Simulation summary

r2SCAN run on Sr2MgSe2F2 [I4/mmm], (110) face finished: valence band maximum below the vacuum level = 5.0 eV
r2SCAN run on Ca4TiN4 [P-1] finished: magnetization M = 0.0 μB per atom
r²SCAN+rVV10 run on permingeatite (Cu3SbSe4) finished: volume per atom = 22 A^3/atom [experiment: volume 22.59 Å³/atom (diffraction)]
r2SCAN run on Mo2IrPt [Pmma] finished: magnetization M = 0.0 μB per atom
r²SCAN+rVV10 run on Cs10LiCu4Nb4AsTe20 [C2] finished: formation energy from the elements = -0.8 eV atom⁻¹
HSE06+D3 run on HgCdGeS4 [Pc] finished: formation energy from the elements = -0.5 eV atom⁻¹
r2SCAN run on Hf2FeCo5B2 [P4/mbm] finished: maximum local magnetic moment = 3.13 μB, magnetisation μ0M = 0.72 T, magnitude of the spin polarisation P at the Fermi energy = 89 %, lowest energy among non-FM spin configurations, referenced to FM = 28 meV per magnetic atom
LDA run on C54 TiGe2 [Fddd], (111) face finished: surface formation energy = 1.6 J m-2